| crystal | space group | case | theory | remark | result | measured |
|---|---|---|---|---|---|---|
| ZnMg$_2$O$_3$ | I4/mmm | -2.4% [110] uniaxial strain | PBE0 | - | calculated minimum direct band gap 5.933 eV | - |
| ordered Zr$_{0.5}$Ti$_{0.5}$SeTe | P3m1 | +1% strain along the [11-20] axis, no transverse cell relaxation | r2SCAN+D3(BJ) | - | average nearest-neighbor distance ⟨d$_{NN}$⟩ 2.688 Å; shortest center-to-vertex distance in the Te coordination polyhedron 2.806 Å; maximum first-shell bond length around tellurium 2.899 Å | - |
| Sn5Ge2Si3 | Imm2 | -1.6% biaxial strain in the (100) plane | SCAN | - | electronic density of states near the Fermi level (within about 0.2 eV) 0.099 states/eV per atom | - |
| Zr2Ti3VO2 | Imm2 | -3.6% uniaxial strain along [010] | PBEsol+DMFT | - | largest local d moment surviving at long times in the paramagnet 0.351 Bohr magnetons; largest instantaneous d-shell magnetic moment 1.938 Bohr magnetons; m*/m$_{band}$ 1.230 | - |
| NaCl-type gallium nitride | - | biaxially strained by +3% in the (110) plane | DFT (LDA) | - | volume 10 Å³ per atom | unstrained GaN (P63mc): volume = 11.52 Å³/atom (diffraction) |
| SnRuGe | F-43m | - | DFT-HSE06 | - | electronic density of states near the Fermi level (within about 0.2 eV) 0.656 states/eV per atom; average Fermi velocity 6.023 10⁵ m/s | - |
| Y$_2$N | I4$_1$/amd | - | DFT-PBEsol | without LO-TO splitting | maximum zone-center phonon frequency (no LO-TO splitting) 377 cm^-1 | - |
| SnPbGe4 | Imm2 | +6.75% shear strain between [010] and [100] | DFT-HSE06 | - | frequency of the lowest Γ-point optical mode (negative values denote imaginary frequencies) 35.21 cm^-1 | - |
| PbHfGe$_2$O$_8$ | Cmmm | lattice fixed to that of HfSnGe$_2$O$_8$ | DFT-HSE06 | - | calculated band-gap energy 3.0 eV | - |
| Zn$_2$BaCs$_2$Se$_4$ | C2/m | - | DFT-PBEsol | - | E$_{form}$ -1.2 eV per atom | - |
| α-vanadium pentoxide | Pmmn | biaxially strained by -1.5% in the (100) plane | DFT-r2SCAN | - | strain energy 2.151 meV atom⁻¹; avg. in-plane stress (+ = tension) -1.875 GPa | - |
| Gd2Cu2GeSn | P-6m2 | - | DFT (LDA) | - | electronic density of states near the Fermi level (within about 0.2 eV) 0.325 states/eV per atom; spin polarization near the Fermi level 19.70 %; maximum local spin moment 6.929 Bohr magnetons | - |
| Al$_2$SrTe$_4$ | I422 | lattice fixed to that of CaAl$_2$Te$_4$ | DFT-r2SCAN | - | average nearest-neighbor distance ⟨d$_{NN}$⟩ 2.742 Å; Sr-site bond length averaged over the 8 nearest neighbours 3.457 Å | - |
| ZnLa$_2$O$_2$ | I4/mmm | - | DFT-PBEsol | doubtful | ρ(300 K) 83 uOhm cm | - |
| NiAs-type ScTe | P63/mmc | +1.5% uniaxial strain along [11-20] | DFT-PBEsol | - | frequency of the lowest Γ-point optical mode (negative values denote imaginary frequencies) 119.6 cm^-1 | - |
| PtPd | P-6m2 | - | DFT-r2SCAN | without LO-TO splitting | maximum zone-center phonon frequency (no LO-TO splitting) 199 cm^-1 | - |
| Cd$_3$ZnRhSc | R3m | - | HSE12 | doubtful: it includes the strain energy of another functional's geometry | mixing energy relative to ScRhZn$_4$ and ScRhCd$_4$ in the F-43m structure 27.79 meV atom⁻¹ | - |
| AlB2-type zirconium diboride | - | -2.4% strain along the [1-100] axis, no transverse cell relaxation | DFT-PBEsol | without LO-TO splitting | maximum zone-center phonon frequency (no LO-TO splitting) 856 cm^-1 | - |
| rocksalt cadmium sulfide | Fm-3m | biaxially strained by -0.5% in the (110) plane | HISS | without LO-TO splitting | maximum zone-center phonon frequency (no LO-TO splitting) 139 cm^-1 | CdS (F-43m): highest zone-centre phonon = 246 cm⁻¹ (film, 4.1 nm, 100 K, in situ resonant Raman) |
| CuNa$_4$CsO$_2$Se | P4/mmm | - | PBEsol+U | - | calculated minimum direct band gap 1.165 eV | - |
| Sc$_3$LaN$_4$ | P4/mmm | - | DFT-PBEsol | - | K$_0$ 159 GPa | - |
| cubic SrTiO3 | Pm-3m | +3.38% shear strain between [110] and [001] | r2SCAN+D3(BJ)-ATM | without LO-TO splitting | maximum zone-center phonon frequency (no LO-TO splitting) 555 cm^-1 | unstrained SrTiO3 (cubic perovskite, Pm-3m): highest zone-centre phonon = 546 cm⁻¹ (earlier experimental reports) |
| SrMg2Si2O7 | Imm2 | - | AK13 | - | calculated band-gap energy 5.7 eV | - |
| AlCuNiZr | P-3m1 | - | DFT (LDA) | doubtful: it includes the strain energy of another functional's geometry | relative energy vs. the F-43m polymorph -8.90 meV atom⁻¹ | - |